First-principles data

CuHg2GaTe4 (I-42m) | r²SCAN+rVV10 | shear elastic modulus 18 GPa | E-modulus 49 GPa
orthorhombic Ge₂NiRh (Pmn2₁), (101) surface, slab: large | the study of adsorption in BEEF-vdW (on RPBE's structures) | BEEF-vdW ensemble spread of the C* binding energy 0.32 eV | BEEF-vdW ensemble standard deviation of the CH₃ adsorption energy 0.10 eV | BEEF-vdW ensemble uncertainty in the adsorption energy difference between C and CH₃ 0.28 eV
orthorhombic P₃Pd₄Zr₃ (Pnma) | r2SCAN meta-GGA | mean atomic volume 15.8 Å³ per atom [experiment: volume = 15.64 Å³/atom (295 K, diffraction)]
tetragonal HNdSe (P4/nmm) | r²SCAN+rVV10 | mean atomic volume 18.4 Å³ per atom